DFT results

formula  symmetry  functional  dω_max/dP [cm-1/GPa]  mode Grüneisen parameter of the highest-frequency phonon  minimum phonon Gruneisen parameter with a low-frequency cutoff of 50 cm-1  B$_0$ [GPa]  measured
SmCdGa  P-62m  DFT-r2SCAN  3.7  1.56  1.4  71  -
Ti$_3$Sb  Pm-3n  DFT-r2SCAN  2.5  1.07  1.07  121  -
Sr$_2$NdSbO$_6$  P2$_1$/c  DFT-r2SCAN  6.4  1.21  0.1  137  -
wolframite-type ScNbO$_4$  -  DFT-r2SCAN  4.3  0.92  -4.0  177  -
Ca$_2$Hf$_7$O$_{16}$  R-3  DFT-r2SCAN  4.6  1.13  0.8  195  -
kanonaite (MnAlSiO$_5$)  -  r2SCAN+U  5.8  0.73  -2.5  132  -
La$_3$Ir  Pnma  DFT-r2SCAN  2.5  0.70  -0.3  37  -
monoclinic wolframite-type CuWO$_4$  -  DFT-r2SCAN  1.1  0.17  -0.76  131  CuWO4 (triclinic cuproscheelite, P-1): bulk modulus 139 GPa (high-pressure powder x-ray diffraction)
Rh$_2$As  Fm-3m  DFT-r2SCAN  2.6  2.28  2.15  210  -
Zr(PO$_4$)F  C2/c  DFT-r2SCAN  4.6  0.14  -1.5  34  -
tetragonal NaBH$_4$  P4$_2$/nmc  DFT-r2SCAN  21.0  0.19  0.15  22  bulk modulus 22.2 GPa (tetragonal)
Lu2Sn2O7  Fd-3m  DFT-r2SCAN  5.0  1.25  0.82  193  -